First-principles data

Co<sub>2</sub>PdNi<sub>2</sub> (R-3m) by GGA-PBEsol -> volume 11.4 Å³/atom
InN (F-43m) by DFT-LDA -> volume 15.3 Å³/atom; vs experimental value: InN (P63mc): volume = 15.39 Å³/atom (diffraction)
CaSrTi<sub>2</sub>O<sub>6</sub> (Fm-3m) by MACE-MPA-0+D3(BJ) (machine-learned potential) -> volume 11.8 Å³/atom
ZrGeO<sub>4</sub> (P2/c) by GGA-PBE -> volume 12.7 Å³/atom; vs experimental value: ZrGeO4 (I41/a): volume = 10.41 Å³/atom (diffraction)
Sr<sub>2</sub>RuO<sub>2</sub>S<sub>2</sub> (I4/mmm) by MACE-MPA-0 (machine-learned potential) -> volume 18.3 Å³/atom
TiVCN (P4/mmm) by LAK -> volume 9.5 Å³/atom
Sc<sub>4</sub>AlGaN<sub>6</sub> (C2/m) by r²SCAN -> volume 10.6 Å³/atom
Sn<sub>2</sub>Si<sub>4</sub>C<sub>3</sub>Ge<sub>3</sub> (P3m1) by rev-vdW-DF2 -> volume 16.7 Å³/atom
Pb<sub>3</sub>Se<sub>2</sub>Te (Immm), -1.6% axial strain in the [010] direction by GFN1-xTB (tight binding) -> volume 26.9 Å³/atom
KFe<sub>2</sub>BiAs (I4mm) by MACE-MPA-0 (machine-learned potential) -> volume 22.6 Å³/atom
Ag<sub>5</sub>Zn<sub>8</sub> (I-43m), +1.5% axial strain in the [111] direction by GGA-PBEsol -> volume 15.2 Å³/atom; vs experimental value: unstrained Ag5Zn8 (I-43m): volume = 15.62 Å³/atom (diffraction)
MgAl<sub>2</sub>H<sub>8</sub> (P-3m1) by rev-vdW-DF2 -> volume 12.5 Å³/atom
Ga2AlInN2As2 (P3m1) by WC -> volume 17.9 Å³/atom
Fe2CoNi (R3m) by EAM (force field) -> volume 11.3 Å³/atom
NiCuAl<sub>2</sub> (P4/mmm) by SevenNet-0 (machine-learned potential) (remark: doubtful: it relaxed to a cell whose proportions differ from the given one's by over 8%) -> volume 12.8 Å³/atom
Mn<sub>2</sub>Fe<sub>2</sub>PtNi<sub>3</sub> (Amm2) by GGA-PBEsol -> volume 11.8 Å³/atom